Simulation summary

Calculations on tetragonal O4SiZr (No. 119) (-2.4% biaxial strain in the (001) plane) with DFT (PBE) yield a volume of 11.4 A^3/atom. Experiment gives unstrained O4SiZr (I41/amd) a volume of 10.95 Å³/atom (diffraction). With DFT (PBEsol), we obtain for orthorhombic AuBa2S4Sb (No. 47) an electronic DOS in a window of about ±0.2 eV centered on the Fermi energy of 0.233 states/eV per atom. With DFT (PBE), we obtain for tetragonal CGeSi2 (No. 115) (+1% uniaxial strain along [110]) an electronic DOS in a window of about ±0.2 eV centered on the Fermi energy of 0.068 states/eV per atom, an energy relative to the unstrained structure of 0.786 meV per atom and a uniaxial stress (+ tensile, − compressive) of 1.736 GPa. With DFT (PBE), we obtain for TaNb3W4Mo4 (Cm) (+3% uniaxial strain along [100]) (remark: doubtful: the k-mesh, or the interpolation on it, may be too coarse) an electronic DOS in a window of about ±0.4 eV centered on the Fermi energy of 0.581 states/eV per atom. With MS2, we obtain for a sheet of HfSe4V a magnetic moment per atom of 0.20 μ_B/atom. Calculations on ReSbBr (P-6m2) with PBE+rVV10L yield an electronic DOS in a window of about ±0.2 eV centered on the Fermi energy of 0.977 states/eV per atom, a spin polarization P close to the Fermi level of 20.37 % and a largest single-site spin moment (m_max) of 1.024 μB. With DFT (PBEsol), we obtain for AgBi3 (Cmmm) a volume of 27.4 A^3/atom. With DFT (PBEsol), we obtain for Pb2HfTiO6 (P4mm) (+1.6% biaxial strain in the (110) plane, other dimensions held) (remark: doubtful) a CBM effective mass of 0.98 m0. With LAK, we obtain for tetragonal NbO8ScSi2 (No. 119) a calculated E_gap of 3.30 eV. With hybrid DFT (HSE06), we obtain for orthorhombic HfO8V3 (No. 71) a largest single-site spin moment (m_max) of 0.848 μB. With PET-OMat-S (machine-learned potential), we obtain for wurtzite InSb (No. 186) a lowest zone-centre optic mode frequency (negative when imaginary) of 30.61 cm-1. With MACE-MPA-0 (machine-learned potential), we obtain for Al4PbSi (R3m) (remark: doubtful: it relaxed to a cell whose proportions differ from the given one's by over 8%) a ΔH_f of 0.25 eV/atom. With DFT (PBE), we obtain for MgSnN2 (R-3m) a ΔH_f of 0.43 eV/atom. Calculations on AlAsS4 (Cmmm) with DFT (PBE) yield an electronic DOS in a window of about ±0.2 eV centered on the Fermi energy of 0.618 states/eV per atom. With AM05, we obtain for YH3 (Fm-3m) (+2.4% biaxial strain in the (001) plane, other dimensions held) (remark: doubtful) an electronic DOS in a window of about ±0.2 eV centered on the Fermi energy of 0.092 states/eV per atom. With PBE+D3(BJ), we obtain for WMoS4 (Pm) (+2.4% biaxial strain in the (001) plane) a distance from tungsten to the furthest atom in its first coordination sphere of 2.814 Å and a perpendicular strain ε_⊥ along the (001) normal of -2.522 %. Calculations on monoclinic CN2Nb2Ta (No. 5) (+2.4% biaxial strain in the (100) plane) with DFT-LDA yield a distance from nitrogen to the furthest atom in its first coordination sphere of 2.282 Å and a perpendicular strain ε_⊥ along the (100) normal of -1.558 %. With LAK, we obtain for a sheet of ordered AlTe0.25Se0.25S0.5 (remark: doubtful) a CBM depth below vacuum of 3.61 eV. With DFT (PBE), we obtain for trigonal Al3AsP2 (No. 156) (-0.5% uniaxial strain along [0001]) an energy relative to the unstrained structure of 0.241 meV per atom and a uniaxial stress (+ tensile, − compressive) of -0.691 GPa. With PBE+D3(BJ), we obtain for trigonal Se4TaW (No. 164) an electronic DOS in a window of about ±0.4 eV centered on the Fermi energy of 0.352 states/eV per atom. With DFT (PBEsol), we obtain for tetragonal Au2Hf (No. 139) a crystallographic density D_x of 17.73 g/cm^3, a mean distance to the closest neighbouring atom of 2.871 Å, a lattice constant a of 3.521 Å, a unit-cell edge length c of 8.648 Å and a mean bond length between the Hf site and its 10 nearest neighbours of 2.880 Å. In experiments on it, a = 3.527, c = 8.663 Å (MoSi2 type). Calculations on CoH (Fm-3m) with hybrid DFT (HSE06) yield a magnetic moment per atom of 0.77 μ_B/atom. With PET-MAD-S 1.6 (machine-learned potential), we obtain for tetragonal ordered AlAs0.5Sb0.5 (No. 115) (-1% uniaxial strain along [110]) a lowest zone-centre optic mode frequency (negative when imaginary) of 82.35 cm-1. With DFT (r2SCAN), we obtain for sperrylite (As2Pt) a calculated lowest direct bandgap of 1.200 eV.